{"compound": "CaMg2Bi2", "space_group": "P-3m1", "method": "r²SCAN+D4", "m_h* (harmonic average over directions) [m0]": 0.152, "modulus of rigidity (Hill average) [GPa]": 26.79, "E_Hill [GPa]": 65.66, "stiffness matrix element C11 [GPa]": 78.38, "stiffness matrix element C12 [GPa]": 26.47, "experiment": "hole mass 0.46 m_e (single crystal, density-of-states mass from room-temperature Seebeck and Hall data)"}